DFT results

crystal & symmetry & theory & atomic volume [A^3/atom] & measured \\
\hline
WIn$_{2}$O$_{4}$ & P$\bar{3}$m1 & r²SCAN+U & 19.3 & - \\
InAg$_{3}$Sr & Imma & r2SCAN meta-GGA & 24.3 & - \\
CsNpTiTe5 & Pmma & r²SCAN+rVV10 & 34.0 & - \\
Ni2RuIr & Cm & r2SCAN meta-GGA & 12.2 & - \\
Al$_{2}$La$_{6}$CO & Fm$\bar{3}$m & r2SCAN meta-GGA & 27.0 & - \\
Pd$_{5}$B$_{2}$ & C2/c & r2SCAN meta-GGA & 12.4 & volume = 12.29 Å³/atom (diffraction) \\
VCrLi$_{2}$O$_{4}$ & C2/m & r²SCAN+U & 8.8 & - \\
Ba2PdGaAl6 & R-3m & r2SCAN meta-GGA & 23.7 & - \\
InNi$_{2}$Sc & Pmma & r2SCAN meta-GGA & 16.1 & - \\
Y3AgC & Pnma & r2SCAN meta-GGA & 23.4 & - \\
ZnGdTlSe$_{3}$ & Cmcm & r²SCAN+rVV10 & 26.9 & - \\
BiBaBSe$_{4}$ & P2$_{1}$/m & r²SCAN+rVV10 & 25.9 & - \\
AgMnLa$_{2}$N & P4/mmm & r2SCAN meta-GGA & 21.6 & - \\
Sn$_{2}$Pd$_{8}$Hf & C2/m & r2SCAN meta-GGA & 16.4 & - \\
AcPb$_{2}$TlBr$_{8}$ & P2/m & r²SCAN+rVV10 & 38.3 & - \\
Bi$_{4}$Rh$_{3}$La$_{3}$ & I$\bar{4}$3d & r²SCAN+rVV10 & 25.6 & - \\
Dy6Cu16Al7 & Fm-3m & r2SCAN meta-GGA & 15.8 & - \\
LaRh2Ga9 & P6/mmm & r2SCAN meta-GGA & 18.2 & - \\
β-calcium borohydride & P4$_{2}$/m & r2SCAN meta-GGA & 8.9 & - \\
La4CoNi3 & Pmm2 & r2SCAN meta-GGA & 22.7 & - \\
RuMn$_{3}$Sc$_{2}$ & P6$_{3}$/mmc & r2SCAN meta-GGA & 16.3 & - \\
Mg6Pd5In & Immm & r2SCAN meta-GGA & 16.6 & - \\
Al$_{3}$GaAu$_{2}$ & P$\bar{4}$m2 & r2SCAN meta-GGA & 18.1 & - \\
Pt$_{3}$Y$_{2}$Ca & P4/mmm & r2SCAN meta-GGA & 21.2 & - \\